Calculated properties

| formula | symmetry | case | lab value | theory | remark | result |
|---|---|---|---|---|---|---|
| Mg₂BO₃F | R3̄c | - | Mg2BO3F (Pnma): volume 9.69 Å³/atom (diffraction) | PET-OMat-S (machine-learned potential) | - | V/N 16.3 Å³ per atom |
| BaAg2SiSe2Te2 | Fmm2 | - | - | DFT-r2SCAN | - | V/N 29.3 Å³ per atom |
| tetragonal strontium tungstate | - | - | - | GLLB-SC | - | theoretical smallest valence-to-conduction band gap at the same k-point 7.045 eV |
| Na2SeS | P63mc | +1.6% biaxial strain in the (10-10) plane, other dimensions held | - | LMBJ | - | hole effective mass mh* harmonically averaged over directions 1.536 m0 |
| Sn2Si4C5Ge | Pmm2 | - | - | HISS | - | V/N 13.3 Å³ per atom |
| Sn₅C₄O | R3̄m | - | - | SOGGA | - | V/N 13.6 Å³ per atom |
| Nb4Mo8IrRh3 | Cm | +3% biaxial strain in the (001) plane | - | SevenNet-0 (machine-learned potential) | - | energy relative to the unstrained structure 33.46 meV per atom; mean biaxial stress (tension positive) 10.76 GPa |
| Pb2BiTaO6 | Pmm2 | - | - | PET-OMat-S (machine-learned potential) | without LO-TO splitting | highest-frequency Γ mode without LO–TO splitting 810 1/cm |
| Sb₈O₈Te₃S | P4/mmm | - | - | DFT-HSE06 | doubtful: it includes the strain energy of another functional's geometry | formation enthalpy -0.72 eV/atom |
| Mn₃Fe₇ | P3m1 | - | - | MEAM (force field) | without LO-TO splitting | highest-frequency Γ mode without LO–TO splitting 254 1/cm |
| Zr₂LaNaO₆ | P4/mmm | - | - | DFT-HSE06 | - | theoretical smallest valence-to-conduction band gap at the same k-point 4.920 eV |
| GaBr2I | P63/mmc | - | - | DFT-r2SCAN | doubtful: it relaxed to a cell whose proportions differ from the given one's by over 8% | V/N 40.6 Å³ per atom |
| MgScSn6 | P4/mmm | - | - | PET-OMat-S (machine-learned potential) | - | V/N 25.5 Å³ per atom |
| GeBi2Te4 | R-3m | +1% biaxial strain in the (10-10) plane | unstrained GeBi2Te4 (R-3m): band gap 0.23 eV | r2SCAN+rVV10 | - | theoretical E_gap 0.87 eV |
| VSiC2 | P3m1 | - | - | OFR2 | doubtful: it includes the strain energy of another functional's geometry | formation enthalpy -0.05 eV/atom |
| MnTa₂Se₄ | C2/m | 120° spin-spiral state | - | DFT (LDA) | - | maximum atom-resolved spin moment 3.789 Bohr magnetons; energy relative to the ferromagnetically initialized state -56.30 meV per Mn atom |